DFT results

At the rMS-RPBEl level, Ga4B3P7 (Cm, no. 8) shows a calculated widest gap near the Fermi level of 0.901 eV and a calculated gap between filled and empty levels of 0.901 eV. At the GGA-PBEsol level, Sc4Pt2Ag (R-3m, no. 166) shows a formation energy of -0.81 eV per atom. According to r²SCAN, the IrCuZnGa (100) surface (I-4m2, no. 119) (t_film = 5.7 Å) (remark: doubtful) has a density of states within about 0.2 eV of the Fermi level of 0.397 states/eV per atom. At the GGA-PBEsol level, the Ta2VFe (110) surface (P4/mmm, no. 123) (t_film = 4.3 Å) shows a surface energy of 2.77 J/m². According to PET-OMat-S+D3(BJ) (machine-learned potential), PbZnSeTe (P3m1, no. 156) has a lowest optical phonon at the zone centre (negative if imaginary) of 14.36 cm⁻¹. According to r²SCAN, a neutral Ir-site vacancy in Ba2IrAgC (P4/mmm, no. 123) (simulation box of 30 atoms) has a mean outward shift of the defect site's first shell of neighbours of 0.430 Å and a largest shift of a host atom of 0.598 Å. At the TM level, a neutral Ag-site vacancy (11-fold site) in Ni4Ag3In3 (P-3m1, no. 164) (simulation box of 30 atoms) shows a density of states within about 0.4 eV of the Fermi level of 0.616 states/eV per atom. According to rev-vdW-DF2, the LaPt (110) surface (Fm-3m, no. 225) (t_film = 12.6 Å) has a density of states within about 0.2 eV of the Fermi level of 0.568 states/eV per atom. According to r²SCAN, MgCd2Te3 (Cmc2_1, no. 36) has a volume of 34.8 Å³ per atom. According to DFT-LDA, SiS2 (Pna2_1, no. 33) (remark: doubtful: it includes the strain energy of another functional's geometry) has a formation energy of -0.70 eV per atom. In the lab, SiS2 (Ibam) shows a formation enthalpy of -250 kJ/mol, or -0.88 eV/atom (298 K, thermochemical tables). At the HSE level, the Rb3TaSe2Po2 (110) surface (Fmm2, no. 42) (t_film = 12.7 Å) shows an ionization energy of 5.22 eV. According to r²SCAN, the TlFeS2 (100) surface (C2/m, no. 12) (t_film = 10.1 Å) (remark: not the ground state; doubtful) has a density of states within about 0.2 eV of the Fermi level of 0.789 states/eV per atom.